{"formula": "HfSn3O8", "sg": "Cmmm", "case": "at 1.5 GPa", "xc": "PET-MAD-S 1.6 (machine-learned potential)", "mean atomic volume [Å³ per atom]": 10.8}
{"formula": "Al4Ni2PtRu", "sg": "R-3m, no. 166", "xc": "r²SCAN", "remark": "doubtful: it includes the strain energy of another functional's geometry", "enthalpy of formation [eV/atom]": -0.79}
{"formula": "Ni3As4O6F6", "sg": "I-43m", "xc": "PBE+U", "magnetic moment per atom [Bohr magnetons per atom]": 0.10}
{"formula": "lead(II) metasilicate (PbSiO3)", "sg": "Pm-3m, no. 221", "case": "cell parameters taken from PbGeO3", "xc": "GGA-PBEsol", "mean NN distance [Å]": 2.080, "⟨d⟩ from the Si site to its 6 NNs [Å]": 1.921}
{"formula": "palladium disulfide (PdS2)", "sg": "P-3m1, no. 164", "case": "pressure: 3 GPa", "xc": "r²SCAN", "calculated band gap [eV]": 0.00, "experiment": "PdS2 (Pbca) at ambient pressure: band gap = 0.8 eV (powder, upper end of quoted experimental range 0.7-0.8 eV)"}
{"formula": "R-phase BFO", "case": "pressure: 8 GPa", "xc": "GGA-PBE", "mean atomic volume [Å³ per atom]": 11.9, "experiment": "BiFeO3 (R3c) at ambient pressure: volume = 12.36 Å³/atom (296 K, diffraction)"}
{"formula": "GePt2SiTi2", "sg": "Pmn21, no. 31", "xc": "vdW-DF-C09", "remark": "doubtful: the average over energy may be far from the value at the Fermi level itself, and can even change the other way", "average DOS within approximately ±0.4 eV of the Fermi level [states/eV per atom]": 0.469}
{"formula": "ordered HfSi0.75Ge0.25", "sg": "P2/m, no. 10", "xc": "PET-MAD-S 1.6 (machine-learned potential)", "mean atomic volume [Å³ per atom]": 17.8}